Tl4CdI6 (P4/mnc): theory against experiment

Band gap. Calculations give 2.20 eV with PBE, 6.76 eV with LC-ωPBE, on the r2SCAN+rVV10 structure, 3.36 eV with G0W0@HSE06, on the r2SCAN+rVV10 structure, 2.91 eV with G0W0@r2SCAN, plus r2SCAN's shift by spin-orbit coupling, on the r2SCAN+rVV10 structure, 2.62 eV with HSE06, 2.14 eV with OFR2, 1.79 eV with vdW-DF2, 1.79 eV with PBEsol, 2.47 eV with r2SCAN-L, 2.50 eV with r²SCAN, 2.55 eV with LAK, on the r2SCAN+rVV10 structure, 3.52 eV with PBE0, 2.82 eV with r2SCANh, on the r2SCAN+rVV10 structure and 3.38 eV with TASK, on the r2SCAN+rVV10 structure. Measurements give 2.8 eV (direct).

Lattice constant c. Calculations give 9.601 Å with PBEsol, 9.642 Å with revPBE+D3, 9.84 Å with r²SCAN, 9.448 Å with LDA, 9.824 Å with r2SCAN+D4, 9.898 Å with PBE0, 9.598 Å with vdW-DF-cx, 9.931 Å with PBE, 9.637 Å with vdW-DF3-opt2, 9.968 Å with vdW-DF2, 9.913 Å with HSE06, 9.706 Å with optB88-vdW, 9.745 Å with MS2 and 9.571 Å with HSE06+D3. In the lab it is 9.605 Å (293 K, diffraction), 9.595 Å (293 K, diffraction) and 9.601 Å (293 K, diffraction).

Lattice constant a. Calculations give 9.286 Å with r²SCAN, 9.176 Å with rev-vdW-DF2, 9.484 Å with PBE, 9.164 Å with revTPSS, 9.256 Å with SCAN, 9.244 Å with AM05, 9.415 Å with PBE0, 9.001 Å with PBEsol, 9.095 Å with HSEsol, 8.799 Å with LDA, 9.125 Å with vdW-DF3-opt2, 9.302 Å with r2SCAN0, 9.368 Å with r2SCAN+D4 and 9.437 Å with HSE06. Experiment gives 9.229 Å (293 K, diffraction), 9.232 Å (293 K, diffraction) and 9.222 Å (Tl4HgBr6 type).